Within r2SCAN, Ag2GeMnS4 in I-4, no. 82 is found to have a pressure dependence ∂ν_i/∂P of the highest-frequency vibration of 7.2 cm-1/GPa, a Gruneisen parameter of the highest phonon mode of 1.20, a min. Grüneisen γ (modes ≥ 50 cm-1) of 0.3 and a bulk modulus of 62 GPa.

Within r2SCAN, Ba2N3V in Cmce, no. 64 is found to have a pressure dependence ∂ν_i/∂P of the highest-frequency vibration of 6.0 cm-1/GPa, a Gruneisen parameter of the highest phonon mode of 0.53, a min. Grüneisen γ (modes ≥ 50 cm-1) of -4.9 and a bulk modulus of 80 GPa.

Ca2MgPd2 in Immm was studied in r2SCAN, where its pressure dependence ∂ν_i/∂P of the highest-frequency vibration equals 7.9 cm-1/GPa, its Gruneisen parameter of the highest phonon mode equals 1.66, its min. Grüneisen γ (modes ≥ 50 cm-1) equals 1.0 and its bulk modulus equals 58 GPa.

Ca3Lu4O9 in R3, no. 146 was studied in r2SCAN, where its pressure dependence ∂ν_i/∂P of the highest-frequency vibration equals 5.8 cm-1/GPa, its Gruneisen parameter of the highest phonon mode equals 1.15, its min. Grüneisen γ (modes ≥ 50 cm-1) equals 1.03 and its bulk modulus equals 134 GPa.

L12 FePd3 in Pm-3m was studied in r2SCAN, where its pressure dependence ∂ν_i/∂P of the highest-frequency vibration equals 2.8 cm-1/GPa, its Gruneisen parameter of the highest phonon mode equals 2.41, its min. Grüneisen γ (modes ≥ 50 cm-1) equals 2.41 and its bulk modulus equals 187 GPa. Experiment gives it a bulk modulus of 183 GPa (atomically ordered cubic (Cu3Au type), high-pressure powder neutron diffraction).

Within r2SCAN+U+rVV10, F8FeSb2 in P-1, no. 2 is found to have a pressure dependence ∂ν_i/∂P of the highest-frequency vibration of 4.9 cm-1/GPa, a Gruneisen parameter of the highest phonon mode of 0.28 and a bulk modulus of 31 GPa.

Within r2SCAN+rVV10, MgCdTe2 in Pm is found to have a pressure dependence ∂ν_i/∂P of the highest-frequency vibration of 10.9 cm-1/GPa, a Gruneisen parameter of the highest phonon mode of 0.90, a min. Grüneisen γ (modes ≥ 50 cm-1) of -0.6 and a bulk modulus of 23 GPa.

Within r2SCAN, Ga2La in P6/mmm, no. 191 is found to have a pressure dependence ∂ν_i/∂P of the highest-frequency vibration of 4.4 cm-1/GPa, a Gruneisen parameter of the highest phonon mode of 1.28, a min. Grüneisen γ (modes ≥ 50 cm-1) of 1.28 and a bulk modulus of 72 GPa.